DFT results

compound  space group  case  method  remark  result  observed
V2C  P-31m  -  r2SCAN  -  near-Fermi-level density of states (DOS, window half-width ≈ 0.2 eV) 0.483 states/eV per atom  -
tetragonal Cu3BiTe4  I4/mmm, No. 139  -  HSE06  -  near-Fermi-level density of states (DOS, window half-width ≈ 0.2 eV) 0.529 states/eV per atom  -
orthorhombic Mo2TiSi3  Amm2, No. 38  -  HSE06  -  mean atomic volume 14.1 Å³/atom  -
BaMoN2  P4/nmm  -  PET-MAD-S 1.6 (machine-learned potential)  -  formation energy from the elements -0.76 eV per atom  -
NaAlS2  C2  on the lattice of NaAlSe2  r2SCANh  -  calculated smallest direct gap 4.325 eV  -
pyrochlore Lu2Ti2O7  Fd-3m  +1% uniaxial strain along [001]  LDA  -  calculated smallest direct gap 2.495 eV  -
MoPtZn  P4mm  -  PBEsol  -  mean atomic volume 14.5 Å³/atom  -
orthorhombic AlNi  Cmmm, No. 65  -  EAM (force field)  -  Γ-point frequency of the computational cell's topmost phonon branch 319.2 cm⁻¹  -
tetragonal Ba2ScAuO4  P4/mmm, No. 123  constrained to the Ba2ScAgO4 lattice  r2SCAN+D3(BJ)-ATM  -  softest optical mode frequency at q = 0 (negative if unstable) 72.09 cm⁻¹; mean clamped-ion dielectric constant 4.514; directionally averaged long-wavelength refractive index 2.125; signed birefringence (nε − nω) 0.128  -
tetragonal K2MgH4  I4/mmm, No. 139  -  PBEsol  -  mean atomic volume 15.2 Å³/atom  volume 15.82 Å³/atom (diffraction)
InAl3Sb4  Amm2  -  PET-OMat-S (machine-learned potential)  -  average lattice thermal conductivity at 300 K 15.06 W/m-K; Tr(κL)/3 at 300 K with zero isotopic mass variance 15.23 W/m-K  -
monoclinic KAsF4  C2, No. 5  -  r2SCAN  doubtful: two programs disagree under PBEsol  lattice parameter a 7.833 Å; min. As–1NN distance 1.762 Å  -
SrZrPd2  P4/mmm  -  HSE06  -  calculated energy band gap 0.00 eV  -
cubic Cs2FeCdC6N6  Fm-3m, No. 225  -  HSE06  -  calculated energy band gap 5.68 eV  -
triclinic Cd2MgZn3Se6  P1, No. 1  constrained to the Cd2MgZn3S6 lattice  HSE06  -  calculated smallest direct gap 2.713 eV  -
LaZnSi  Imma  -  rev-vdW-DF2  -  near-Fermi-level density of states (DOS, window half-width ≈ 0.2 eV) 0.520 states/eV per atom  -